Computed values

DFT (r2SCAN) predicts that SiO2 (C2) (-1.5% axial strain in the [100] direction) (remark: without LO-TO splitting) has an ω_max(Γ) of 1212 1/cm. Experimentally, unstrained SiO2 (P42/mnm) has a highest zone-centre phonon of 966.2 cm⁻¹ (Raman). DFT (r2SCAN) predicts that the iron niobium oxide FeNbO4 (Pnc2) (remark: not the ground state; without LO-TO splitting) has an ω_max(Γ) of 834 1/cm. In the lab, FeNbO4 (monoclinic, P2/c) shows a highest zone-centre phonon of 818 cm⁻¹ (Ag, highest Raman-active mode, Raman spectroscopy). PBE0+SOC gives the rubidium barium fluoride RbBaF3 (R3c) (remark: without LO-TO splitting) an ω_max(Γ) of 356 1/cm. GFN1-xTB (tight binding) predicts that GeSi7 (Cm) (-1.6% biaxial strain in the (001) plane) (remark: without LO-TO splitting) has an ω_max(Γ) of 461 1/cm. DFT (PBEsol) gives ε-Ni3N (+1.2% isotropic strain within the (10-10) plane) (remark: without LO-TO splitting) an ω_max(Γ) of 636 1/cm. DFT (r2SCAN) gives the zinc gallium oxide Zn2Ga2O5 (R3m) (-1.5% isotropic strain within the (10-10) plane) (remark: without LO-TO splitting) an ω_max(Γ) of 692 1/cm. DFT (PBEsol) gives TiNi2Si2 (I4/mmm) (remark: without LO-TO splitting) an ω_max(Γ) of 557 1/cm. PET-OMAD-S (machine-learned potential) predicts that TaIr2In intermetallic (I4/mmm) (remark: without LO-TO splitting) has an ω_max(Γ) of 198 1/cm. SevenNet-l3i5 (machine-learned potential) predicts that TiNbTaC3 (Imm2) (remark: without LO-TO splitting) has an ω_max(Γ) of 649 1/cm. DFT (r2SCAN) predicts that Y2Ni2Ga intermetallic (Immm) (under biaxial strain of +1.5% in the (001) plane, other dimensions fixed) (remark: without LO-TO splitting) has an ω_max(Γ) of 184 1/cm. hybrid DFT (HSE06) gives the lanthanum aluminum silicide La2Al3Si (Pmm2) (remark: without LO-TO splitting) an ω_max(Γ) of 427 1/cm. hybrid DFT (HSE06) predicts that Ti2CSb (P63/mmc) (remark: without LO-TO splitting) has an ω_max(Γ) of 609 1/cm.